compound & space group & system & method & remark & volume [Å³ per atom] & lab value \\
\hline
VSnS4 & Cmmm & - & r2SCAN & - & 20.7 & - \\
antiperovskite MnFe3N & - & uniaxially strained by -1% along [110] & PET-OMat-S (machine-learned potential) & - & 10.7 & - \\
chalcopyrite copper gallium selenide & I-42d & (001)-plane biaxial strain: -1.2% & r2SCAN & - & 21.6 & unstrained CuGaSe2 (I-42d): volume 21.76 Å³/atom (293 K, diffraction) \\
Pb3S2Se & P-3m1 & - & MACE-MPA-0 (machine-learned potential) & - & 28.3 & - \\
Zr3NbMo2N6 & Cm & (010)-plane biaxial strain: +0.5% & PBEsol & - & 11.3 & - \\
SnSi4C3Ge2 & R3m & under 3 GPa pressure & GFN1-xTB (tight binding) & - & 15.5 & - \\
CSi3 & R3m & - & PBEsol & - & 14.3 & - \\
HfMoVC2 & R3m & - & PBEsol & - & 11.8 & - \\
ilmenite LN & - & - & LDA & - & 10.6 & volume 11.26 Å³/atom (diffraction) \\
La2BiAlO6 & P4/mmm & - & PBEsol & - & 13.8 & - \\
ordered Zr0.25Ti0.75N & C2/m & uniaxially strained by -0.75% along [001] & PBE & - & 10.2 & - \\
Ba2TiSnO6 & Pmm2 & (010)-plane biaxial strain: +1% & rigid-ion Morse (force field) & doubtful & 13.6 & - \\
V13Ni3 & P4/mmm & - & MACE-MPA-0 (machine-learned potential) & - & 12.9 & - \\
Cd3Hg2S2Te3 & Cm & - & LDA & - & 29.1 & - \\
K3Cl2Br & P-3m1 & - & PBEsol & - & 27.5 & - \\
Al4Te2SeS & Pm & - & PBE & - & 29.2 & - \\
Mg3Sb2 & P-3m1 & - & r2SCAN & - & 26.2 & volume 26.18 Å³/atom (diffraction) \\
LiAlI4 (lithium tetraiodoaluminate) & I4_1md & - & PET-OMat-S+D3(BJ) (machine-learned potential) & - & 36.3 & - \\
Al3P2As & Cc & - & GFN1-xTB (tight binding) & - & 21.4 & - \\
SiO2 (silicon dioxide) & P4_12_12 & under 6 GPa pressure & PET-OMAD-S (machine-learned potential) & - & 11.4 & SiO2 (P3221) at ambient pressure: volume 13.03 Å³/atom (diffraction) \\
ordered Zr0.25Ti0.75O2 & P1 & - & GFN1-xTB (tight binding) & doubtful: it relaxed to a cell whose proportions differ from the given one's by over 8% & 11.3 & - \\
CoWP & Pnma & - & PET-MAD-S 1.6 (machine-learned potential) & - & 12.0 & - \\
InBSb2 & P3m1 & - & r2SCAN+SOC & - & 26.0 & - \\
BaZrO3 (BZO) & I4/mcm & uniaxially strained by -1.5% along [001] & PBEsol & - & 14.5 & unstrained BaZrO3 (Pm-3m): volume 14.73 Å³/atom (diffraction) \\
AgAlOSe & Pmm2 & - & PBE+D3(BJ) & - & 23.8 & - \\
CeBC & I4mm & - & LDA & - & 15.0 & - \\
SiPt & I-4m2 & - & SCAN & - & 15.1 & SiPt (Pnma): volume 14.95 Å³/atom (diffraction) \\
ordered W0.5Mo0.5Al5 & P312 & uniaxially strained by -0.5% along [1-100] & PET-MAD-S 1.6 (machine-learned potential) & - & 15.0 & - \\
MgGeN2 (magnesium germanium nitride) & R3m & (0001)-plane biaxial strain: +1% & LAK & - & 12.3 & - \\
Ti2SnO6 & C222 & - & SevenNet-l3i5 (machine-learned potential) & - & 21.6 & - \\
GaAl2N3 & P3m1 & (0001)-plane biaxial strain: +1% & PBEsol & - & 10.9 & - \\
Ti4C3 & R-3m & (10-10)-plane biaxial strain: +3% & GFN1-xTB (tight binding) & doubtful: it relaxed to a cell whose proportions differ from the given one's by over 8% & 12.6 & - \\